DFT results

When ZnSiSe (space group P3m1) is calculated with OFR2, the V/N is 18.0 Å³/atom. We ran GFN1-xTB (tight binding) on Ga$_{3}$Al$_{5}$PAs$_{7}$ (space group R3m) and found that its V/N is 22.4 Å³/atom. We ran r2SCAN on tetragonal zircon BiVO$_{4}$ (space group I4$_{1}$/amd) (+0.8% biaxial strain in the (100) plane) and found that its V/N is 14.5 Å³/atom. Measurements on unstrained BiVO4 (I41/amd) find a volume of 14.63 Å³/atom (diffraction). We ran HSE06 on Ga$_{4}$BP$_{5}$ (space group R3m) (at 9 GPa) and found that its V/N is 17.2 Å³/atom. We ran r2SCAN on HfTi$_{3}$Si$_{2}$ (space group Fmm2) and found that its V/N is 16.2 Å³/atom. We ran r²SCAN+rVV10 on Sc$_{4}$GaC$_{2}$Bi (space group P$\bar{6}$m2) and found that its V/N is 17.8 Å³/atom. When Bi$_{3}$SbSe$_{2}$Te$_{4}$ (space group Pm) (-1% biaxial strain in the (010) plane) is calculated with GFN1-xTB (tight binding), the V/N is 28.4 Å³/atom. We ran MACE-MPA-0 (machine-learned potential) on Ge$_{2}$Si$_{11}$C (space group Imm2) (+0.8% biaxial strain in the (100) plane) and found that its V/N is 19.4 Å³/atom. We ran LDA on Ga$_{2}$Al$_{4}$As$_{3}$Bi$_{3}$ (space group P3m1) and found that its V/N is 26.5 Å³/atom. We ran r2SCAN on Cd$_{4}$HgTe$_{2}$Se$_{3}$ (space group Cm) (+1.5% biaxial strain in the (100) plane) and found that its V/N is 32.0 Å³/atom. When C7H5Br2NO2 (space group P-1) (+1% uniaxial strain along [010]) is calculated with rVV10, the V/N is 12.0 Å³/atom. Experiment gives unstrained C7H5Br2NO2 (P-1) a volume of 12.35 Å³/atom (293 K, diffraction). We ran r2SCAN on Sn$_{5}$CdTe$_{6}$ (space group C2/m) and found that its V/N is 31.6 Å³/atom. We ran PBEsol on MnCo$_{5}$Ga$_{2}$ (space group I4/mmm) (+2% biaxial strain in the (110) plane) and found that its V/N is 11.5 Å³/atom. When ZnSbAs (space group P3m1) (-4.5% biaxial strain in the (0001) plane) is calculated with optPBE-vdW, the V/N is 21.9 Å³/atom. We ran EAM (force field) on Pt$_{3}$Ag$_{5}$ (space group P4/mmm) and found that its V/N is 16.1 Å³/atom. When KTlCdSiS$_{4}$ (space group I222) is calculated with PBEsol, the V/N is 23.5 Å³/atom.